{"compound": "WTaSi2", "space_group": "P-6m2", "method": "r²SCAN", "cell volume per atom [Å³ per atom]": 15.4}
{"compound": "CuCNTe", "space_group": "P63mc, no. 186", "method": "r²SCAN", "cell volume per atom [Å³ per atom]": 23.3}
{"compound": "ordered GaAs0.5Sb0.5", "space_group": "P3m1, no. 156", "system": "uniaxial [11-20] strain of -1.2%", "method": "MACE-MPA-0 (machine-learned potential)", "cell volume per atom [Å³ per atom]": 26.6}
{"compound": "IrIn", "space_group": "Pm-3m, no. 221", "method": "HSE06", "cell volume per atom [Å³ per atom]": 16.6}
{"compound": "CdHg4S3Te2", "space_group": "R3m, no. 160", "method": "PET-MAD-S 1.6 (machine-learned potential)", "cell volume per atom [Å³ per atom]": 29.6}
{"compound": "AgCuO2", "space_group": "Pmmm, no. 47", "method": "PBEsol", "cell volume per atom [Å³ per atom]": 12.5, "measured": "AgCuO2 (R-3m): volume 12.39 Å³/atom (diffraction)"}
{"compound": "Ta", "space_group": "Im-3m", "system": "+1.2% uniaxial strain along [111]", "method": "HSE06", "cell volume per atom [Å³ per atom]": 18.2, "measured": "unstrained Ta (Im-3m): volume 18.06 Å³/atom (diffraction)"}
{"compound": "MgAg2SnSe4", "space_group": "I-42m, no. 121", "method": "r²SCAN", "cell volume per atom [Å³ per atom]": 27.4}
{"compound": "4H-Au", "space_group": "P63/mmc, no. 194", "system": "initial space group P63/mmc", "method": "PBEsol", "cell volume per atom [Å³ per atom]": 17.0, "measured": "Au (Fm-3m): volume 16.88 Å³/atom (293 K, diffraction)"}
{"compound": "Zr4CN3", "space_group": "Pmmm, no. 47", "method": "r2SCAN+SOC", "cell volume per atom [Å³ per atom]": 12.3}
{"compound": "Ag7Cu", "space_group": "Fmmm, no. 69", "method": "PBEsol", "cell volume per atom [Å³ per atom]": 16.1}
{"compound": "GaAl3P2As2", "space_group": "Amm2", "system": "at 2 GPa", "method": "PET-OMat-S (machine-learned potential)", "cell volume per atom [Å³ per atom]": 21.6}